DFT results

Q: What does r2SCAN+D3(BJ) give for triclinic C7H5Br2NO2 (space group P-1) (-1.5% uniaxial strain along [001])?
A: The average volume per atom is 12.0 A^3/atom.
In experiments on unstrained C7H5Br2NO2 (P-1), the volume is 12.35 Å³/atom (293 K, diffraction).

Task: estimate the PET-OMat-S (machine-learned potential) result for TaNb5P6 (space group R3).
Answer: average volume per atom 19.6 A^3/atom

Q: What does PBEsol give for monoclinic Al2AsBiH2Rb2 (space group Pm) (-1.6% uniaxial strain along [010])?
A: The average volume per atom is 25.3 A^3/atom.

Task: estimate the PBEsol result for trigonal AlGaN2 (space group P3m1) (-2.4% uniaxial strain along [11-20]).
Answer: average volume per atom 10.8 A^3/atom

Q: What does PBEsol give for tetragonal Cr4Ni3Pd2Pt (space group P4mm) (remark: not the ground state)?
A: The average volume per atom is 12.1 A^3/atom.

Q: What does SevenNet-0 (machine-learned potential) give for cubic Cs2HfF6 (caesium hexafluorohafnate) (space group Fm-3m)?
A: The average volume per atom is 23.0 A^3/atom.
As measured, Cs2HfF6 (P-3m1) has a volume of 19.65 Å³/atom (diffraction).

Task: estimate the PBEsol result for trigonal Au2CaMgSi2 (space group P-3m1).
Answer: average volume per atom 18.6 A^3/atom

Task: estimate the r²SCAN result for cubic Pt7Rh (space group Fm-3m).
Answer: average volume per atom 15.2 A^3/atom

Task: estimate the LDA result for hexagonal AlC2Mo2Ti (space group P63/mmc).
Answer: average volume per atom 11.7 A^3/atom

Task: estimate the TM result for C11b AlCr2 (space group I4/mmm).
Answer: average volume per atom 12.2 A^3/atom

Task: estimate the MACE-MPA-0 (machine-learned potential) result for rhombohedral C3NbTaV2 (space group R3m).
Answer: average volume per atom 11.3 A^3/atom

Task: estimate the MACE-MPA-0 (machine-learned potential) result for tetragonal Cs2F2I4Mn (space group I4/mmm).
Answer: average volume per atom 40.5 A^3/atom

Task: estimate the TPSS result for monoclinic AgO8P3 (space group C2/m).
Answer: average volume per atom 13.0 A^3/atom

Q: What does PBEsol give for tetragonal Cu2O2Sr (space group I41/amd) (-1.5% biaxial strain in the (100) plane)?
A: The average volume per atom is 14.1 A^3/atom.

Q: What does rev-vdW-DF2 give for MnRh3O8 (space group R-3m)?
A: The average volume per atom is 11.4 A^3/atom.

Task: estimate the r2SCAN+rVV10 result for tetragonal NaBiS2 (sodium bismuth disulfide) (space group P4/mmm).
Answer: average volume per atom 22.5 A^3/atom

Q: What does SevenNet-l3i5 (machine-learned potential) give for tetragonal Hg2Mg2Te5Zn (space group I-4m2) (-1% biaxial strain in the (001) plane)?
A: The average volume per atom is 34.3 A^3/atom.

Task: estimate the r²SCAN result for trigonal GaLaN2 (space group P3121) (-2.4% uniaxial strain along [0001]).
Answer: average volume per atom 15.0 A^3/atom

Task: estimate the PBEsol result for hexagonal BaMoSe3 (space group P63/mmc) (at 4 GPa).
Answer: average volume per atom 23.2 A^3/atom

Q: What does PBEsol give for LaCuAg3Si2 (space group Amm2)?
A: The average volume per atom is 17.6 A^3/atom.

Task: estimate the BEEF-vdW result for tetragonal CdIn5La (space group P4/mmm).
Answer: average volume per atom 28.9 A^3/atom

Task: estimate the PET-OMat-S (machine-learned potential) result for orthorhombic Ge2MoTaTi2 (space group Pmc21).
Answer: average volume per atom 16.5 A^3/atom

Task: estimate the PBEsol result for NbWIrCu (space group Pmm2).
Answer: average volume per atom 14.6 A^3/atom

Q: What does r2SCAN+D3(BJ) give for triclinic C34H20F4O2 (space group P-1)?
A: The average volume per atom is 9.7 A^3/atom.
In the lab, C34H20F4O2 (P-1) shows a volume of 10.09 Å³/atom (93 K, diffraction).